Computed values

When the (101) surface of Mg5Pt3 [I4/mcm] (11.7 Å film) is calculated with HSE12s, the computed E_gap is 0.00 eV.

When Sn2GeSSe5 [No. 8] is calculated with B3PW91, the computed E_gap is 1.57 eV.

When ordered PtSe0.75S0.25 [No. 2] is calculated with B3PW91, the computed E_gap is 1.32 eV.

We ran HSE06 on the (1 1 0) surface plane of GaCo2Ir [No. 216] (4.1 Å slab) and found that its computed E_gap is 0.00 eV.

When Bi2NiCoZr2 [No. 115] is calculated with HISS, the computed E_gap is 0.00 eV.

When Hf3C2 [No. 12] is calculated with HSE06, the computed E_gap is 0.00 eV.

When the (11-20) surface plane of CdBeSSe [No. 156] (9.5 Å slab) is calculated with r²SCAN, the computed E_gap is 2.20 eV.

When the (1 1 0) surface plane of SnCuScSe2Te [No. 63] (11.3 Å slab) is calculated with HSE06, the computed E_gap is 1.34 eV.

We ran HSE06 on a (10-10) film of MgNi2In (about 11 Å thick (on the ordered crystal's own axes)) and found that its computed E_gap is 0.00 eV.

We ran HSE06 on the (11-20) surface plane of FeRbO6I [No. 149] (5.0 Å slab) and found that its computed E_gap is 3.25 eV.

We ran PBEsol on SnGe2SiO8 [P2/m] and found that its computed E_gap is 1.74 eV.

When Ir3Ca5S6O6 [No. 189] is calculated with HSE06, the computed E_gap is 0.00 eV.

We ran HSE06 on the (1 0 0) surface plane of Ni2SrP2 [No. 139] (7.8 Å slab) and found that its computed E_gap is 0.00 eV. Experiment gives bulk Ni2SrP2 (Immm) a band gap of 0 eV (a metal, no gap).

When In3Ni2Sb [No. 42] is calculated with HSE06, the computed E_gap is 0.00 eV.

When Mn3Fe4 [C2/m] is calculated with LDA, the computed E_gap is 0.00 eV.

We ran HSE06 on the (1 1 0) surface plane of Pt4V [No. 87] (13.0 Å slab) and found that its computed E_gap is 0.00 eV.

When Sn3Nb2 [No. 64] is calculated with WC, the computed E_gap is 0.00 eV.

When a nanosheet of Pt2VSSe5 [No. 8] (N = 2 layers) is calculated with HSE06+D3(BJ), the computed E_gap is 0.84 eV.

We ran HSE06 on Ga2ZnSr2 [No. 12] and found that its computed E_gap is 0.00 eV.

We ran mBEEF on the (1 0 0) surface plane of In5Ni2Zr [No. 139] (10.8 Å slab) and found that its computed E_gap is 0.00 eV.

We ran HSE06 on the (11-20) surface plane of Sn2PdPt3La2 [No. 156] (11.5 Å slab) and found that its computed E_gap is 0.00 eV.

We ran HSE06 on the (1 0 0) surface plane of BiAuPtBaSb [No. 11] (9.8 Å slab) and found that its computed E_gap is 0.00 eV.

When the (100) surface of Sr2CoPtO6 [I4/m] (10.5 Å film) is calculated with HSE06 (remark: doubtful), the computed E_gap is 0.61 eV.

We ran DSH on VNbNaScO7 [No. 1] and found that its computed E_gap is 6.33 eV.

When ordered Mg0.5Zn0.5Se [No. 8] is calculated with HSE06, the computed E_gap is 2.94 eV.

We ran PBEsol on the (11-20) surface plane of GeS (germanium monosulfide) [No. 160] (7.5 Å slab) and found that its computed E_gap is 0.86 eV. Experimentally, bulk GeS (phase not stated) has a band gap of 1.65 eV (indirect, bulk).

We ran r²SCAN on WTa2B6 [No. 166] and found that its computed E_gap is 0.00 eV.

When the (0 0 1) surface plane of La2Sb [No. 62] (21.0 Å slab) is calculated with PBEsol, the computed E_gap is 0.00 eV. When bulk La2Sb (I4/mmm) is measured, the band gap is 0 eV (a metal, no gap).

When the (0 0 1) surface plane of Cu3Pt2 [No. 84] (7.6 Å slab) is calculated with HSE06, the computed E_gap is 0.00 eV.

When Cu2GeS2Se [No. 44] is calculated with HSE06 (remark: doubtful), the computed E_gap is 0.69 eV.

When In4Se3S [P1] is calculated with DD-RSH-CAM, the computed E_gap is 1.76 eV.

We ran LDA on Ga2AgInS4 [No. 87] and found that its computed E_gap is 0.20 eV.